Simulation summary

graphite (carbon) (#194) by revPBE+D3 -> V/N 8.5 Å³/atom; vs measured: volume = 8.82 Å³/atom (diffraction)
tetragonal silver indium disulfide by revPBE+D3 -> V/N 24.0 Å³/atom; vs measured: volume = 24.16 Å³/atom (diffraction)
Lu7CsS11 (#64) by r2SCAN meta-GGA -> V/N 25.2 Å³/atom; vs measured: volume = 25.13 Å³/atom (293 K, diffraction)
chromium(III) oxide chloride (#59) by BLYP (remark: it relaxed far from the starting structure) -> V/N 29.0 Å³/atom
osbornite (titanium(III) nitride) by rVV10 -> V/N 9.8 Å³/atom; vs measured: volume = 9.49 Å³/atom (diffraction)
PtMo (#51) by DFT (PBEsol) -> V/N 14.9 Å³/atom
rock-salt AgF (Fm-3m) by PET-OMATPES (a learned potential that was trained on r2SCAN), at its own relaxed structure and not DFT's -> V/N 14.8 Å³/atom; vs measured: volume = 14.89 Å³/atom (diffraction)
ThS (Fm-3m) by MACE-MPA-0 (a learned potential that was trained on PBE), at its own relaxed structure and not DFT's -> V/N 23.4 Å³/atom; vs measured: volume = 22.93 Å³/atom (diffraction)
Cu3Au-type Au3Pd by r2SCAN+rVV10 -> V/N 16.5 Å³/atom
B2 ScAl (Pm-3m) by r2SCAN+D3 -> V/N 18.8 Å³/atom
ZrCuCsS3 (#63) by vdW-DF2 -> V/N 26.0 Å³/atom
CoSb2O6 (P42/mnm) by vdW-DF3-opt2 -> V/N 11.5 Å³/atom; vs measured: volume = 11.14 Å³/atom (diffraction)